First-principles data

Ga₂AlPAs₂ (space group Imm2), (010)-oriented surface, thickness t = 11.9 Å | LDA | ionization potential 5.25 eV
tetragonal ZrO₂, (101)-oriented surface, thickness t = 8.8 Å | HSE06 | ionization potential 7.77 eV
NaCl-type SnSe, (001)-oriented surface, thickness t = 9.1 Å | HSE06 | ionization potential 4.40 eV [lab value: SnSe (orthorhombic (GeS-type, Pnma)): ionisation energy = 4.92 eV ((100) face, XPS secondary cut-off)]
Ga₂PAs (space group P3m1), (112̄0)-oriented surface, thickness t = 7.8 Å | PBEsol+D3(BJ) | ionization potential 5.33 eV
HfGeO₄ (space group I4̄m2), (100)-oriented surface, thickness t = 3.8 Å | PBEsol | ionization potential 7.82 eV
3R-WS₂ (space group R3m), 2D form, thickness 1 layer | optB88-vdW | ionization potential 5.93 eV [lab value: WS2 (R3m): ionisation energy = 5.74 eV (film, 1 layer)]
Ga₃AlN₄ (space group Cm), (010)-oriented surface, thickness t = 6.3 Å | LDA | ionization potential 6.12 eV
ZrHfO₄ (space group I4̄m2), (100)-oriented surface, thickness t = 6.0 Å | PBEsol | ionization potential 6.52 eV
ZnS, (110)-oriented film, about 10 Å thick, with selenium in place of the outermost sulfur | PBEsol | ionization potential 5.67 eV
Hg₂SiO₄ (space group Fddd), 2D form, layer count 2 | PBE+D3 | ionization potential 6.70 eV
Mg₂CdO₃ (space group P3̄m1), (101̄0)-oriented surface, thickness t = 5.4 Å | PBEsol | ionization potential 2.52 eV
BC8 Si, (110)-oriented surface, H-terminated 9.4 Å slab | PBEsol | ionization potential 4.49 eV